Simulation summary

crystal  symmetry  case  functional  remark  result  experiment
triclinic Al2I2P2Zn  P1, No. 1  -  PET-MAD-S 1.6 (machine-learned potential)  -  aggregate shear-wave velocity V_S 2.136 km s⁻¹; Debye temperature from elastic constants 233.1 K  -
VMo2Si6  Fmmm  -1.5% biaxial strain in the (100) plane  MACE-MPA-0 (machine-learned potential)  -  volume 13.0 Å³/atom  -
K2MoCl3Br3  R3m  -  GGA-PBE  -  magnetic moment 0.22 μB per atom  -
MnFeCo3Ni3  Pmmm  -  PET-OMat-S (machine-learned potential)  -  E_f -0.03 eV/atom  -
RbNaPb2Cl6  P4/mmm  at 1.5 GPa  HSE06+D3(BJ)  -  calculated VBM–CBM gap 2.04 eV  -
orthorhombic HfNTi  Cmmm, No. 65  -3% uniaxial strain along [010]  LDA  -  density of states within about 0.2 eV of the Fermi energy 0.464 states/eV per atom  -
hexagonal FeHfPd  P-62c, No. 190  -  GGA-PBE  -  volume 16.5 Å³/atom  -
FNPbSn  -  two-dimensional crystal, -1.2% biaxial strain in its plane  WC  doubtful: it relaxed to a cell whose proportions differ from the given one's by over 8%  electron work function 4.92 eV  -
orthorhombic indium(III) telluride  Immm, No. 71  -  PBE+D3(BJ)  -  calculated VBM–CBM gap 0.00 eV  In2Te3 (F-43m): band gap 1.0 eV (298 K)
trigonal GeSi  P-3m1, No. 164  +2.4% biaxial strain in the (11-20) plane, other dimensions held  PET-OMat-S (machine-learned potential)  without LO-TO splitting  highest optical phonon frequency at Γ 452 cm-1  Si0.5Ge0.5 (diamond-type random alloy, Fd-3m): highest zone-centre phonon 490 cm⁻¹ (film, 300 K, Raman scattering)
Ti2NbN3  Immm  -  SevenNet-l3i5 (machine-learned potential)  without LO-TO splitting  highest optical phonon frequency at Γ 542 cm-1  -
hexagonal NbP2Ta  P-6, No. 174  -  PET-OMat-S (machine-learned potential)  -  bulk modulus B_0 140 GPa  -